[PET-MAD-S 1.6 (machine-learned potential)] SrZn₂N₂ (P2/m, monoclinic): volume = 14.8 Å³ per atom
[DFT-PBEsol] Ta3WC2N2 (Cm): volume = 10.7 Å³ per atom
[SevenNet-l3i5 (machine-learned potential)] Ca2SnPBr3 (P4/mmm), +1.5% uniaxial strain along [100]: volume = 29.9 Å³ per atom
[PBE+D3(BJ)] beta-trisilicon tetranitride, +2.25% biaxial strain in the (11-20) plane: volume = 10.8 Å³ per atom [observed: unstrained Si3N4 (P63/m): volume 10.39 Å³/atom (200 K, diffraction)]
[PET-OMAD-S (machine-learned potential)] KCuH₂O₂ (C2, monoclinic), at 10 GPa: volume = 10.1 Å³ per atom
[DFT-PBEsol] ordered KTa₀.₅Nb₀.₅O₃ (Pm, monoclinic), -1.5% biaxial strain in the (001) plane: volume = 12.6 Å³ per atom
[DFT-PBEsol] Co3PdSi8 (Cmmm): volume = 13.2 Å³ per atom
[DFT-PBE] Pb₂CaCl₆ (I4/mmm, tetragonal): volume = 30.6 Å³ per atom
[DFT-PBEsol] tetragonal moly disilicide, at 12 GPa: volume = 12.7 Å³ per atom [observed: MoSi2 (I4/mmm) at ambient pressure: volume 13.42 Å³/atom (diffraction)]
[SevenNet-l3i5 (machine-learned potential)] CuGeO₂ (P4/nmm, tetragonal), at 2.5 GPa: volume = 14.1 Å³ per atom
[DFT-PBEsol] V2O2Te (I41md): volume = 15.2 Å³ per atom
[GFN1-xTB (tight binding)] ordered In₀.₂₅Ga₀.₂₅Al₀.₅P (P-42m, tetragonal), -1.2% uniaxial strain along [001]: volume = 22.6 Å³ per atom
[PET-OMAD-S (machine-learned potential)] Sn2STe (Pm), -1.5% biaxial strain in the (010) plane: volume = 28.5 Å³ per atom
[rigid-ion Morse (force field)] kappa-aluminium oxide, -1.2% biaxial strain in the (010) plane: volume = 8.6 Å³ per atom [observed: unstrained Al2O3 (Pna21): volume 9.03 Å³/atom (diffraction)]
[PET-MAD-S 1.6 (machine-learned potential)] nickel monosilicide (Pmmn, orthorhombic), -2.4% biaxial strain in the (100) plane: volume = 11.3 Å³ per atom [observed: unstrained NiSi (Pnma): volume 12.10 Å³/atom (diffraction)]
[DFT-PBE] NdFeSi (P4/nmm, tetragonal), -3% biaxial strain in the (001) plane: volume = 18.4 Å³ per atom
[DFT-r2SCAN] Sc₃InGa₂N₆ (C2, monoclinic): volume = 11.0 Å³ per atom
[CHGNet 0.3.0 (machine-learned potential)] ferrous selenide (P6₃/mmc, hexagonal), -0.75% uniaxial strain along [1-100]: volume = 16.0 Å³ per atom [observed: unstrained FeSe (P63/mmc): volume 17.02 Å³/atom (diffraction)]
[DFT-PBEsol] Pb₂FeNbO₆ (Pmm2, orthorhombic), spins alternating (001) planes: volume = 12.8 Å³ per atom
[DFT-PBE] Cd₃Sn₂Se₂Te₃ (I4mm, tetragonal), at 2 GPa: volume = 27.3 Å³ per atom
[PBE+U] Na8Ag6Mn2O9 (P-3): volume = 15.2 Å³ per atom
[DFT-PBE] TaW₄Ti₃ (Cmmm, orthorhombic): volume = 16.6 Å³ per atom
[PET-OMAD-S (machine-learned potential)] GaBAsSb (Immm, orthorhombic): volume = 18.1 Å³ per atom
[DFT (LDA)] thenardite (Na2SO4) (Fddd), +1% uniaxial strain along [100]: volume = 11.9 Å³ per atom [observed: unstrained Na2SO4 (Fddd): volume 12.67 Å³/atom (diffraction)]
[Stillinger-Weber (force field)] ordered Cd₀.₄Zn₀.₆Se₀.₈Te₀.₂ (Imm2, orthorhombic), +1.5% biaxial strain in the (001) plane: volume = 26.1 Å³ per atom
[DFT-r2SCAN] NdRh₃C (Pm-3m, cubic), +1.5% biaxial strain in the (001) plane: volume = 15.1 Å³ per atom
[revPBE] ordered Si₀.₅Ge₀.₂₅Sn₀.₂₅ (P-4m2, tetragonal), +1% biaxial strain in the (001) plane: volume = 26.0 Å³ per atom
[MACE-MPA-0 (machine-learned potential)] Heusler TiAlRu2 (Fm-3m): volume = 14.3 Å³ per atom
[DFT-r2SCAN] Al₂Cu (P-3m1, trigonal), -2% biaxial strain in the (0001) plane: volume = 13.8 Å³ per atom [observed: unstrained Al2Cu (I4/mcm): volume 14.96 Å³/atom (diffraction)]
[optB88-vdW] TiSiC₂ (R3m, rhombohedral), -1% biaxial strain in the (0001) plane: volume = 11.9 Å³ per atom
[DFT-PBE] lanthanum(III) chloride (Fm-3m, cubic): volume = 23.0 Å³ per atom
[DFT-PBEsol] ordered Hf₀.₅Ti₀.₅O₂ (Cmmm, orthorhombic): volume = 11.3 Å³ per atom